{"formula": "Sr4CoNbO8", "sg": "Cmmm", "xc": "DFT-r2SCAN", "largest spin moment on one atom [μB]": 0.000}
{"formula": "ordered Sn₀.₅Si₀.₅O₂", "sg": "Cmmm, orthorhombic", "xc": "rigid-ion Morse (force field)", "remark": "without LO-TO splitting", "highest zone-center phonon [cm-1]": 939}
{"formula": "6H-SiC", "sg": "P63mc", "case": "+0.8% biaxial strain in the (0001) plane", "xc": "mBJ", "calculated band gap [eV]": 2.9, "lab value": "unstrained SiC (α (mainly 6H), P63mc): band gap 2.86 eV (298 K)"}
{"formula": "scandium aluminate", "sg": "R3̄, rhombohedral", "xc": "DFT (LDA)", "static dielectric constant": 15}
{"formula": "YGaN₂", "sg": "P3m1, trigonal", "case": "-1.2% biaxial strain in the (0001) plane", "xc": "DFT-PBEsol", "lattice constant a [Å]": 3.478, "lattice constant c [Å]": 5.524, "density [g/cm³]": 5.357, "mean distance to the nearest neighbour [Å]": 2.015, "shortest distance from Y to its first shell of neighbours [Å]": 2.150, "longest distance from Y to its first shell of neighbours [Å]": 2.307}
{"formula": "Y₂GeSnO₇", "sg": "Cm, monoclinic", "case": "-2.25% biaxial strain in the (010) plane, other dimensions held", "xc": "LAK", "calculated band gap [eV]": 4.2}
{"formula": "trigonal potassium hexafluorogermanate", "case": "+0.75% uniaxial strain along [0001]", "xc": "PET-OMAD-S (machine-learned potential)", "volume [Å³/atom]": 14, "lab value": "unstrained K2GeF6 (P-3m1): volume 14.13 Å³/atom (diffraction)"}
{"formula": "NbTaC", "sg": "R3m, rhombohedral", "xc": "DFT-PBE", "density of states within about 0.2 eV of the Fermi level [states/eV per atom]": 0.654, "mean Fermi velocity [10⁵ m/s]": 3.742}
{"formula": "SrZn₂N₂", "sg": "P3̄m1, trigonal", "xc": "AM05", "calculated band gap [eV]": 0.6, "lab value": "band gap 1.6 eV (powder)"}
{"formula": "FeCoPdNi", "sg": "Pmmm, orthorhombic", "case": "-3% uniaxial strain along [010]", "xc": "DFT-PBEsol", "lattice constant a [Å]": 3.628, "lattice constant b [Å]": 3.479, "lattice constant c [Å]": 3.720, "density [g/cm³]": 9.899, "mean distance to the nearest neighbour [Å]": 2.513, "shortest distance from Pd to its first shell of neighbours [Å]": 2.513}
{"formula": "Cd₃PSb", "sg": "Pmm2, orthorhombic", "xc": "PET-OMAD-S (machine-learned potential)", "formation energy [eV/atom]": 0.1}
{"formula": "CdHgSSe", "sg": "R3m", "case": "-1.5% uniaxial strain along [0001], other dimensions held", "xc": "DFT-PBEsol", "mean distance to the nearest neighbour [Å]": 2.547, "shortest distance from Se to its first shell of neighbours [Å]": 2.605, "longest distance from Se to its first shell of neighbours [Å]": 2.645}
{"formula": "Pb3Sn5", "sg": "C222", "xc": "DFT-PBEsol", "formation energy [eV/atom]": 0.0}
{"formula": "Bi₂Te₂Se", "case": "2D form, +0.8% biaxial strain in its plane", "xc": "DFT (LDA)", "electron effective mass [m_e]": 0.08}
{"formula": "Mg4ZnO5", "sg": "R-3m", "case": "-3% biaxial strain in the (10-10) plane", "xc": "rigid-ion Morse (force field)", "energy relative to the unstrained cell [meV/atom]": 19.96, "mean in-plane stress, positive in tension [GPa]": -11.90}
{"formula": "α-molybdenum disilicide", "case": "at 12 GPa", "xc": "DFT (LDA)", "remark": "without LO-TO splitting", "highest zone-center phonon [cm-1]": 474, "lab value": "MoSi2 (I4/mmm) at ambient pressure: highest zone-centre phonon 440 cm⁻¹ (Raman scattering)"}
{"formula": "MnFe2Ni9", "sg": "P-3m1", "case": "+3% biaxial strain in the (0001) plane", "xc": "DFT-PBE", "lattice constant a [Å]": 5.173, "lattice constant c [Å]": 6.052, "density [g/cm³]": 8.227, "mean distance to the nearest neighbour [Å]": 2.498, "shortest distance from Fe to its first shell of neighbours [Å]": 2.499, "longest distance from Fe to its first shell of neighbours [Å]": 2.587}
{"formula": "AuCu3-type YSn3", "sg": "Pm-3m", "case": "on the lattice of YIn3", "xc": "DFT-PBE", "mean distance to the nearest neighbour [Å]": 3.289, "mean distance from the Sn site to its 12 nearest neighbours [Å]": 3.289}
{"formula": "cubic cesium lead chloride", "sg": "Pm3̄m, cubic", "xc": "DFT-PBE", "volume [Å³/atom]": 38, "lab value": "volume 35.22 Å³/atom (diffraction)"}
{"formula": "LiCaInF₆", "sg": "P3̄1c, trigonal", "xc": "DFT-PBE", "shear modulus (Hill average) [GPa]": 25.92, "Young's modulus (Hill average) [GPa]": 67.24, "elastic constant C11 [GPa]": 87.18, "elastic constant C12 [GPa]": 39.82, "elastic constant C13 [GPa]": 42.60}
{"formula": "GeSiCSn", "sg": "Cm, monoclinic", "case": "-0.75% biaxial strain in the (001) plane", "xc": "DFT-r2SCAN", "calculated band gap [eV]": 0.0}
{"formula": "ScTaGe4", "sg": "F222", "xc": "DFT-PBE", "volume [Å³/atom]": 17}
{"formula": "ZnGeCl₆", "case": "2D form, on the lattice of CdGeCl6", "xc": "DFT-PBEsol", "mean distance to the nearest neighbour [Å]": 2.348, "height between the outermost atoms [Å]": 2.659, "mean distance from the Zn site to its 6 nearest neighbours [Å]": 2.492}
{"formula": "B1 sodium iodide", "case": "+2.4% biaxial strain in the (110) plane, other dimensions held", "xc": "DFT-PBEsol", "energy relative to the unstrained cell [meV/atom]": 3.179, "mean in-plane stress, positive in tension [GPa]": 0.853}
{"formula": "BaCu₃Ru₄O₁₂", "sg": "Im3̄, cubic", "xc": "vdW-DF-C09", "remark": "doubtful", "volume [Å³/atom]": 10}
{"formula": "FeTi₂S₄", "sg": "C2/m, monoclinic", "xc": "DFT (LDA)", "calculated band gap [eV]": 0.0}
{"formula": "ordered GeS₀.₂Se₀.₄Te₀.₄", "sg": "P1, triclinic", "case": "Cm order with 40% unlike pairs", "xc": "DFT-HSE06", "remark": "doubtful: it includes the strain energy of another functional's geometry", "energy relative to the Cm order with 0% unlike pairs [meV/atom]": -7.566}
{"formula": "WTe2", "sg": "R3m", "xc": "optB88-vdW", "elastic constant C33 [GPa]": 36.80, "elastic constant C44 [GPa]": 11.60}
{"formula": "Al3P2As", "sg": "P3m1", "case": "-3.6% uniaxial strain along [0001]", "xc": "DFT-PBE", "lowest optical phonon at the zone centre (negative if imaginary) [cm⁻¹]": 75.41, "mean electronic relative permittivity": 8.532, "long-wavelength refractive index (mean over directions)": 2.921, "birefringence (extraordinary less ordinary index)": -0.050}
{"formula": "AuFeTe₂", "sg": "P3̄m1, trigonal", "xc": "DFT (LDA)", "density of states within about 0.4 eV of the Fermi level [states/eV per atom]": 0.886, "largest spin moment on one atom [μB]": 1.171}
{"formula": "Co5Pt2Cu", "sg": "P3m1", "xc": "DFT (LDA)", "volume [Å³/atom]": 12}
{"formula": "RuFe2Pd", "sg": "P4/mmm", "xc": "DFT-PBE", "remark": "not the ground state", "formation energy [eV/atom]": 0.1}